Calculated properties

crystal, space group, system, method, remark, result, experimental value
MgMnTe2, P-4m2, under uniaxial strain of -1.2% in the [001] direction, r2SCANh, -, net magnetic moment 0.00 μB/atom, -
ordered Ge1.5Si1.5N4, C2, under uniaxial strain of -2% in the [001] direction, HSE06@PBE, -, theoretical band gap 4.47 eV, -
lithium calcium aluminum fluoride, P312, -, vdW-DF, -, energy relative to the P-31c order 1.675 meV/atom, -
AlCo, Pm-3m, constrained to the TiCo lattice, GGA-PBEsol, -, mean distance to the nearest neighbour 2.543 Å; mean distance from the Al site to its 8 nearest neighbours 2.543 Å, -
Janus SSeSn, P3m1, -1% (0001) biaxial strain, HSE06, -, theoretical band gap 1.37 eV, "SSeSn (alloy, P-3m1): band gap 1.59 eV (nanostructure, diffuse reflectance)"
Al2NP, R3m, under uniaxial strain of +1% in the [1-100] direction, LDA, -, lowest optical phonon at the zone centre (negative if imaginary) 152.8 cm⁻¹, -
GaGe2SbTe5, P3m1, -, MACE-MPA-0 (machine-learned potential), doubtful: it includes the strain energy of another functional's geometry, formation energy -0.15 eV/atom, -
GaAl3N4, Pm, +2% biaxial strain in the (010) plane, LDA, -, mean electron effective mass 0.28 m_e, -
zinc-blende BeSe, F-43m, "-3.6% uniaxial strain along [111], other dimensions held", HSE06, -, theoretical smallest direct gap 5.426 eV, "unstrained BeSe (zincblende, F-43m): smallest direct gap 5.5 eV (direct gap at zone centre)"
ordered Sn0.5Si0.5O2, I41md, -, MACE-MPA-0+D3(BJ) (machine-learned potential), -, bulk modulus 219 GPa, -
Ruddlesden–Popper O10Sr4V3, -, +1% (001) biaxial strain, GGA-PBE, -, volume 12.5 Å³/atom, -
ordered Ge0.1Si0.9, Cm, under 6 GPa pressure, GGA-PBEsol, -, lattice constant a 12.56 Å; lattice constant b 3.795 Å; lattice constant c 9.275 Å; density 2.810 g/cm³; mean distance to the nearest neighbour 2.313 Å; shortest distance from Si to its first shell of neighbours 2.307 Å, -